At the AM05 level, rhombohedral manganese tungsten oxide Mn3WO6 (R3) shows a largest local magnetic moment (spin contribution) of 4.427 μ_B. When it is measured, the ordered moment is 4.2 μB (Ni3TeO6-type, for Mn, 5 K, neutron powder diffraction).